Calculated properties

| crystal | symmetry | system | theory | remark | mean atomic volume [A^3/atom] | expt. |
|---|---|---|---|---|---|---|
| NiPTe | P3m1 | - | r²SCAN+rVV10 | - | 18 | - |
| IrBaAgH6 | F-43m | - | revTPSS | - | 12 | - |
| Ru2ZnCa2 | C2/m | - | PBEsol | - | 20 | - |
| Ga4Co3Mn | P4/mmm | - | HSE06 | doubtful | 13 | - |
| Ga3PSb2 | I-4m2 | at 1.5 GPa | PBEsol | - | 25 | - |
| Sn2Pd3Mg2 | R3m | - | OFR2 | - | 18 | - |
| Sn2AgTe3 | Immm | +3% strain applied along the [010] axis | PBEsol | - | 29 | - |
| Rb3ClBr2 | Immm | - | optB88-vdW | - | 39 | - |
| ordered CuBS0.5Te1.5 | C2 | - | optPBE-vdW | - | 20 | - |
| TaMoS3Te | P3m1 | -2% biaxial strain in the (0001) plane | rVV10 | - | 21 | - |
| Mn2FeCoAs8 | C2/m | - | r2SCAN | doubtful: it relaxed to a cell whose proportions differ from the given one's by over 8% | 17 | - |
| CuYTe2 | P-3m1 | - | SCAN | - | 26 | - |
| Na3Sr2CaAsSb2 | Amm2 | - | PET-OMat-S (machine-learned potential) | - | 30 | - |
| SnGe7C2 | I-4m2 | -1% biaxial strain in the (100) plane | HSE06 | - | 19 | - |
| Sr2BiSbO6 | C2/m | - | MACE-MPA-0 (machine-learned potential) | - | 15 | - |
| rhombohedral NbKO3 | R3m | - | r²SCAN+D3(BJ)-ATM | - | 13 | NbKO3 (P4mm): volume = 12.98 Å³/atom (diffraction) |